Task: estimate the r²SCAN result for Ag16Hg7AuGe8O32 in P1 (remark: the magnetic order is undecided).
Answer: largest local moment 0.23 Bohr magnetons, magnetisation μ0M 0.01 T and energy of the lowest non-ferromagnetic order relative to the ferromagnetic state 0.0 meV per magnetic atom

Task: estimate the r²SCAN result for the Ga2SiSe (102) surface in I-42d.
Answer: surface energy γ 0.78 J m⁻²

Q: What does r²SCAN give for Zr4CuAl in P4/mmm?
A: The mean atomic volume is 20.0 Å³ per atom.

Q: What does r²SCAN give for Cs4Au4Se7 in Pmc21 (no spin)?
A: The density ρ is 6.03 g/cc and the cohesion energy is 2.93 eV/atom.

Q: What does HSE give for BaP10 in Cmc21?
A: The mean atomic volume is 23.0 Å³ per atom.

Q: What does the study of a defect (r2SCAN+rVV10, along one configuration coordinate) give for Zn incorporated on the Ga sublattice (Zn_Ga) in BaGaF5 in P212121?
A: The defect Huang-Rhys factor S is 27.8 and the room-temperature linewidth of the acceptor emission band is 0.817 eV.

Q: What does an optimally tuned hybrid (PBE-based) give for LaGeBO5 in P3121?
A: The tuned short-range Fock exchange fraction α is 28.5 % and the spread of the Wannier function used for tuning is 1.07 Å².

Q: What does DD-RSH-CAM with spin-orbit coupling give for In6MoO12 in R-3?
A: The calculated bandgap energy is 4.50 eV.

Task: estimate the r²SCAN result for the Ag18RhN6Se5O18 (100) surface in P1 (remark: may be polar).
Answer: surface energy γ 0.49 J m⁻²

Task: estimate the r²SCAN result for InGaN2 in Pna21.
Answer: r2SCAN high-frequency relative permittivity 6.64

Task: estimate the a Pourbaix diagram (r2SCAN, with tabulated energies of ions and oxides) result for ZnMoN2 in P63mc (pH: 7).
Answer: Pourbaix decomposition energy at pH 7 and 1.23 V 2.82 eV/atom, mole fraction of constituent elements other than O and H leached or evolved as gas at 1.23 V, pH 7 100 % and volume of oxygen-bearing solid decomposition products relative to the original volume at 1.23 V and pH 7 0.0

Q: What does r2SCAN+rVV10 give for CuVP2Se6 in P1?
A: The formation energy is -0.38 eV/atom.